First-principles data

Measurements on unstrained GaN (wurtzite, P63mc) find a band gap of 3.5 eV. When gallium(III) nitride (Cmc2₁) (under +1.2% of biaxial strain in the (11-20) plane) is calculated with LDA, the calculated largest E_g near the Fermi energy is 1.902 eV and the calculated energy of the lowest unoccupied state relative to the highest occupied state is 1.902 eV.